According to r2SCAN, Fr2RbBiH2F4 (I4/mmm) has an orientationally averaged effective hole mass (harmonic average) of 0.836 m_e and a maximum zone-centre phonon frequency ω<sub>max</sub> of the modelled cell of 1272 cm⁻¹.
According to r2SCAN, ZnBr3 (C2) (remark: without LO-TO splitting) has a maximum zone-center phonon frequency (no LO-TO splitting) of 223 cm⁻¹.
At the LDA level, In1 S1 Sc1 Se3 Zn1 (P1) shows an E<sub>form</sub> of -0.93 eV per atom.
At the HSE06 level, Li<sub>2</sub>HfWO<sub>6</sub> (R-3) shows a mean atomic volume of 10.7 Å^3/atom.
According to HLE17, Cs2SCl4Br2 (I4/mmm) has a computed energy gap of 2.10 eV.
At the HSE06 level, CsNaS (P-6m2) shows a minimum optical phonon frequency ω<sub>min</sub> at the Γ point (imaginary modes negative) of 69.56 cm⁻¹.
At the HSE06+BSE level, ZnCd<sub>2</sub>C<sub>3</sub>N<sub>6</sub> (C2/m) (at 16 GPa) shows a ground-state direct-exciton binding energy of 0.433 eV and a refractive index at 589 nm including excitonic effects of 2.168.
According to HSE06, MgMn4Se2Te3 (I-4m2) has an E<sub>form</sub> of -0.90 eV per atom.
At the PET-MAD-S 1.6 (machine-learned potential) level, BaHgSbH (P4/nmm) shows an E<sub>form</sub> of -0.58 eV per atom.
At the LDA level, ordered InSe<sub>0.5</sub>S<sub>0.5</sub> (R3m) shows an electron effective mass m* of 0.09 m_e.
At the LDA level, BaSrHf2O6 (R3) (at 10 GPa) shows a mean electronic dielectric constant ε<sub>∞</sub> of 4.132, a zero-frequency electronic refractive index (directional average) of 2.033 and a birefringence (n<sub>e</sub> − n<sub>o</sub>) of -0.082.
At the r2SCAN level, Sr<sub>2</sub>La<sub>2</sub>NaLiS<sub>2</sub>Se<sub>4</sub> (Amm2) shows an E<sub>form</sub> of -2.07 eV per atom.
At the SevenNet-0 (machine-learned potential) level, LaNiAuGa (R3m) shows an E<sub>form</sub> of -0.62 eV per atom.
At the rev-vdW-DF2 level, PtNi2Si4 (R-3m) (at 3 GPa) shows a mean atomic volume of 13.6 Å^3/atom.
According to PBEsol, In<sub>2</sub>AuBi<sub>3</sub> (Cm) (remark: without LO-TO splitting) has a maximum zone-center phonon frequency (no LO-TO splitting) of 130 cm⁻¹.
According to PBEsol, Mn<sub>2</sub>FeGe (P4/mmm) has an elastic constant C<sub>12</sub> of 146.5 GPa, an elastic constant C<sub>13</sub> of 179.3 GPa, an elastic constant C<sub>33</sub> of 283.1 GPa, an elastic constant C<sub>44</sub> of 156.7 GPa, a maximum site-projected spin moment of 2.026 Bohr magnetons and a Poisson's ratio from the Hill-averaged bulk and shear moduli of 0.288.
At the PBEsol level, ScIn2AlN4 (Amm2) shows a minimum optical phonon frequency ω<sub>min</sub> at the Γ point (imaginary modes negative) of 86.43 cm⁻¹, a mean electronic dielectric constant ε<sub>∞</sub> of 6.796 and a zero-frequency electronic refractive index (directional average) of 2.607.
According to r2SCAN+D3(BJ), TaTiHfNb3Si4 (Pm) has a mean atomic volume of 15.7 Å^3/atom.
According to PBEsol, Ti<sub>2</sub>VGe<sub>6</sub> (C222) (remark: without LO-TO splitting) has a maximum zone-center phonon frequency (no LO-TO splitting) of 292 cm⁻¹.
At the r2SCAN+D3(BJ) level, ordered Zr<sub>0.5</sub>Ti<sub>1.5</sub>N (Amm2) shows a DOS near E<sub>F</sub> (about ±0.2 eV) of 0.458 states/eV per atom.
At the optB86b-vdW level, ordered Cu<sub>4</sub>Sn<sub>0.5</sub>Si<sub>0.5</sub> (P4/m) shows a computed energy gap of 0.00 eV.
According to PBEsol, ZrTi2C (Cmmm) has a Poisson's ratio from the Hill-averaged bulk and shear moduli of 0.285, a longitudinal sound speed in the polycrystalline material of 6.390 km/s, a polycrystalline shear wave velocity of 3.501 km/s and a Debye characteristic temperature from elastic data of 466.8 K.
According to PBEsol, TiMoSi<sub>2</sub> (Pmn2<sub>1</sub>) (remark: doubtful: the average over energy may be far from the value at the Fermi level itself, and can even change the other way) has a DOS near E<sub>F</sub> (about ±0.2 eV) of 0.517 states/eV per atom.
At the PBEsol level, ThNBr (P4/nmm) (-0.5% biaxial strain in the (001) plane) (remark: doubtful: it relaxed to a cell whose proportions differ from the given one's by over 8%) shows a mean atomic volume of 20.6 Å^3/atom.
At the r2SCAN level, Ca<sub>2</sub>Hg<sub>2</sub>SiGe (P-6m2) shows a minimum optical phonon frequency ω<sub>min</sub> at the Γ point (imaginary modes negative) of -63.45 cm⁻¹.
According to PBEsol, In<sub>5</sub>N<sub>4</sub>P (R3m) (at 10 GPa) has a minimum optical phonon frequency ω<sub>min</sub> at the Γ point (imaginary modes negative) of 23.40 cm⁻¹.
According to PET-OMat-S (machine-learned potential), Na<sub>2</sub>HgBr<sub>2</sub>I<sub>2</sub> (P1) (on the lattice of Ag2HgBr2I2) has a minimum optical phonon frequency ω<sub>min</sub> at the Γ point (imaginary modes negative) of 27.33 cm⁻¹.
According to r2SCAN, InAl4As3Sb2 (Imm2) has a mean atomic volume of 26.5 Å^3/atom.
At the PBEsol level, PtZn<sub>3</sub> (P6<sub>3</sub>/mmc) shows a DOS near E<sub>F</sub> (about ±0.2 eV) of 0.300 states/eV per atom, an isotropic shear modulus μ (Hill approximation) of 46.10 GPa, a modulus of elasticity (Hill average) of 125.3 GPa, an elastic constant C<sub>11</sub> of 210.1 GPa, an elastic constant C<sub>12</sub> of 122.3 GPa and an elastic constant C<sub>13</sub> of 113.0 GPa.
According to vdW-DF2, K<sub>2</sub>HgSe (Fm-3m) has an orientationally averaged effective hole mass (harmonic average) of 0.685 m_e, an isotropic shear modulus μ (Hill approximation) of 10.87 GPa, a modulus of elasticity (Hill average) of 27.81 GPa, an elastic constant C<sub>11</sub> of 38.45 GPa and an elastic constant C<sub>12</sub> of 12.33 GPa.
According to r2SCAN, hexagonal Gd<sub>2</sub>O<sub>3</sub> (+2.25% shear strain between [1-100] and [0001]) (remark: without LO-TO splitting) has a maximum zone-center phonon frequency (no LO-TO splitting) of 479 cm⁻¹. Measurements on unstrained Gd2O3 (Ia-3) find a highest zone-centre phonon of 569 cm⁻¹ (powder, Raman).
According to r2SCAN, BaLaN4 (C2) has a D<sub>calc</sub> of 5.633 g/cm3, a mean NN distance of 1.673 angstrom, a lattice constant a of 6.883 angstrom, a b-axis lattice constant of 4.210 angstrom, a c-axis length of 6.960 angstrom and an interaxial angle β in the conventional cell of 103.7 degrees.